Computed values

Ni3Zn3Al (No. 166) | PBEsol | cell volume per atom 13 Å^3/atom
Ga2Se2Te (I41md), -4.5% biaxial strain in the (110) plane | PET-MAD-S 1.6 (machine-learned potential) | cell volume per atom 27 Å^3/atom [experiment: unstrained Ga2Se2Te (I41md): volume = 28.26 Å³/atom (diffraction)]
TaNi2Pb (No. 225) | PBEsol | cell volume per atom 15 Å^3/atom
MgHg2S3 (No. 9), +3.6% uniaxial strain parallel to [010] | MACE-MPA-0 (machine-learned potential) | cell volume per atom 26 Å^3/atom
ordered Ge0.5Si2.5N4 (No. 216), -0.8% uniaxial strain parallel to [111] | r²SCAN | cell volume per atom 8 Å^3/atom
cuprous chromite (No. 63), P = 4.5 GPa | PBEsol | cell volume per atom 10 Å^3/atom [experiment: CuCrO2 (R-3m) at ambient pressure: volume = 10.91 Å³/atom (diffraction)]
NiPtAl2 (No. 123), -1.6% uniaxial strain parallel to [001] | rVV10 | cell volume per atom 14 Å^3/atom
Ag3Ga (Pm-3m), +1.6% biaxial strain in the (111) plane | LDA | cell volume per atom 16 Å^3/atom